r²SCAN predicts that Ba2IrO4 [I4/mmm] ((001)-plane biaxial strain: +1%) has an a-axis lattice constant of 4.049 Å, a cell parameter along the c axis of 13.28 Å, a mass density of 8.097 g/cm³, an average nearest-neighbor distance of 2.215 Å, a distance from barium to the closest atom in its first coordination shell of 2.663 Å and a d_max from Ba to its first coordination shell of 2.866 Å. When unstrained Ba2IrO4 (K2NiF4-type layered perovskite, tetragonal, I4/mmm) is measured, a = 4.03, c = 13.333 Å.

HSE06+D3 predicts that beta-As2Te3 [R-3m] has a theoretical direct band gap of 0.415 eV. Experimentally, As2Te3 (C2/m) has a band gap of 1.0 eV (298 K).

rVV10 gives C3Cl6 [P-1] a mass density of 2.159 g/cm³, an average nearest-neighbor distance of 1.651 Å, an a-axis lattice constant of 7.238 Å, a length of lattice vector b of 7.478 Å, a cell parameter along the c axis of 7.668 Å and an average distance from the Cl site to its first coordination shell of 1.771 Å.

GFN1-xTB (tight binding) predicts that Pb3HgTe4 [R-3m] (remark: doubtful: the cell is unstable against strain in DFT) has a Voigt–Reuss–Hill shear modulus of 40.56 GPa, a Hill-averaged Young's modulus of 105.5 GPa, a second-order elastic constant C11 of 140.4 GPa, a second-order elastic constant C12 of 43.83 GPa, a second-order elastic constant C13 of 77.47 GPa and a second-order elastic constant C33 of 112.8 GPa.